First-principles data

NbMoS4 in Amm2 was studied in r²SCAN+D3(BJ), where its theoretical band gap equals 0.00 eV. NbVW in I4mm (on the lattice of VCrW) was studied in HSE06, where its theoretical band gap equals 0.00 eV. CuLaSe₃Sr in P2₁/m was studied in TASK, where its theoretical band gap equals 1.41 eV. fcc Cu was studied in vdW-DF2, where its theoretical band gap equals 0.00 eV. When Cu (Fm-3m) is measured, the band gap is 0 eV (a metal, no gap). P₆Sr in Fddd was studied in HSE06, where its theoretical band gap equals 0.00 eV. Within LDA, Ga₂Se₂Te in I4₁md is found to have a theoretical band gap of 1.49 eV. Within HSE06, MgTa2O6 in P42/mnm is found to have a theoretical band gap of 4.46 eV. When it is measured, the band gap is 4.28 eV (absorption edge in optical transmission). Within HSE06, Al₂NP in Cm (-1% uniaxial strain along [100]) is found to have a theoretical band gap of 0.97 eV. Within DD-r²SCANH, Mg2C in Fm-3m is found to have a theoretical band gap of 1.72 eV. Within SOGGA, HfPtS₂ in R-3m is found to have a theoretical band gap of 0.00 eV. Within mBEEF, ordered AlTe₀.₅Se₀.₅ in R3m (on the lattice of Ga2TeSe) is found to have a theoretical band gap of 1.40 eV. In2Ga2AsSb3 in Pmm2 was studied in HSE06, where its theoretical band gap equals 0.20 eV.